First-principles data

Formula  Space group  Case  Functional  Remark  Result  observed
Ta2Ru3IrAl2  P4mm, tetragonal  -  DFT-r2SCAN  -  lattice constant a 3.071 Å; lattice constant c 12.36 Å; density 12.98 g/cm³; mean distance to the nearest neighbour 2.637 Å; shortest distance between two atoms 2.617 Å  -
CoB2SnO6  R-3, rhombohedral  -  DFT-r2SCAN  -  lattice constant a 4.727 Å; lattice constant c 14.89 Å  a = 4.723, c = 14.911 Å (300 K, powder X-ray diffraction)
Cd2HgS2Se  I-4m2, tetragonal  As_S, 1 out of 10  DFT-r2SCAN  -  lattice constant a 4.252 Å; lattice constant c 17.89 Å; mean distance from the doped site to its 4 nearest neighbours 2.569 Å; change in volume per atom 0.571 %  -
BaYNO  Pca2_1, orthorhombic  -  DFT-HSE06  -  lattice constant a 7.111 Å; lattice constant b 8.444 Å; lattice constant c 5.569 Å; density 5.090 g/cm³; mean distance to the nearest neighbour 2.331 Å; shortest distance between two atoms 2.234 Å  -
rock-salt rubidium bromide  Fm-3m, cubic  I_Br, 1 out of 16  DFT-r2SCAN  -  lattice constant a 6.961 Å; mean distance from the doped site to its 6 nearest neighbours 3.578 Å; change in volume per atom 1.420 %  -
HfCrFeAl  F-43m  -  DFT-r2SCAN  -  lattice constant a 6.174 Å  -
NaCuS  P63/mmc  -  DFT-HSE06  -  lattice constant a 3.940 Å; lattice constant c 8.052 Å  -
YPdGa2  Cmcm  -  DFT-r2SCAN  -  lattice constant a 4.410 Å; lattice constant b 10.11 Å; lattice constant c 6.576 Å; density 7.585 g/cm³; mean distance to the nearest neighbour 2.678 Å; shortest distance between two atoms 2.566 Å  -
Ti2Ga  I4/mmm, tetragonal  Sn_Ga, 1 out of 9  DFT-r2SCAN  -  lattice constant a 3.231 Å; lattice constant c 9.427 Å; mean distance from the doped site to its 8 nearest neighbours 2.811 Å; change in volume per atom 1.455 %  -
Hf2ZrSeTe5  P3m1, trigonal  Y_Hf (next to 3 Se and 3 Te), 25% Y doping  r²SCAN+D3(BJ)  -  lattice constant a 3.963 Å; lattice constant c 20.01 Å; mean distance from the doped site to its 6 nearest neighbours 2.941 Å; change in volume per atom 1.246 %  -
L12 TiPd3  -  As_Pd, 1 out of 24  DFT-r2SCAN  -  lattice constant a 3.904 Å; mean distance from the doped site to its 12 nearest neighbours 2.790 Å; change in volume per atom 0.816 %  -
Li3N  P6/mmm  C substituting for N, 1 in 8  DFT-r2SCAN  -  lattice constant a 3.653 Å; lattice constant c 3.868 Å; mean distance from the doped site to its 8 nearest neighbours 2.114 Å; change in volume per atom 2.715 %  -
BiFeAl2O6  R3  -  DFT-r2SCAN  not the ground state  lattice constant a 5.158 Å; lattice constant c 13.30 Å  -
NbRh  P4/mmm, tetragonal  Ta_Rh, 1 out of 16  DFT-r2SCAN  -  lattice constant a 2.867 Å; lattice constant c 3.857 Å; mean distance from the doped site to its 12 nearest neighbours 2.901 Å; change in volume per atom 1.419 %  -
Ag2HgSnS2Se2  Fmm2, orthorhombic  As_S, 25% As doping  DFT-r2SCAN  -  lattice constant a 8.433 Å; lattice constant b 8.311 Å; lattice constant c 12.08 Å; mean distance from the doped site to its 4 nearest neighbours 2.581 Å; change in volume per atom 0.263 %  -
HfPd6Ag  P4/mmm  Mg substituting for Ag, 1 in 4  DFT-r2SCAN  -  lattice constant a 3.970 Å; lattice constant c 7.943 Å; mean distance from the doped site to its 12 nearest neighbours 2.811 Å; change in volume per atom -0.183 %  -